Calculated properties

We ran DFT (r2SCAN) on CrFeRu2 (P4/mmm, tetragonal) and found that its volume is 13.0 Å³ per atom.

We ran DFT (r2SCAN) on Zr3Co2Ga4 (C2/m, monoclinic) and found that its volume is 16.8 Å³ per atom.

We ran DFT (r2SCAN) on Y2NiGe3 (Pmm2, orthorhombic) and found that its volume is 19.7 Å³ per atom.

When CaLaPt2Zn4 (Amm2) is calculated with DFT (r2SCAN), the volume is 19.5 Å³ per atom.

When Y2Si3 (Cmcm) is calculated with DFT (r2SCAN), the volume is 20.0 Å³ per atom.

We ran DFT (r2SCAN) on alpha-PdSn2 and found that its volume is 21.8 Å³ per atom. When it is measured, the volume is 21.37 Å³/atom (diffraction).

We ran DFT (r2SCAN) on ZrNiAl (P-62m, hexagonal) and found that its volume is 15.8 Å³ per atom.

We ran DFT (r2SCAN) on Sr4CaCr2O6S2 (P-4m2, tetragonal) and found that its volume is 16.7 Å³ per atom.

We ran DFT (r2SCAN) on Hf2Mn (Fd-3m, cubic) and found that its volume is 19.1 Å³ per atom.

We ran r2SCAN+rVV10 on Rb4La3AcSe8 (R-3m, rhombohedral) and found that its volume is 34.2 Å³ per atom.

When BaY2Ga6 (P6/mmm, hexagonal) is calculated with DFT (r2SCAN), the volume is 23.3 Å³ per atom.

We ran DFT (r2SCAN) on Sm3FeGaS7 (P63, hexagonal) and found that its volume is 21.4 Å³ per atom. In the lab, it shows a volume of 21.08 Å³/atom (293 K, diffraction).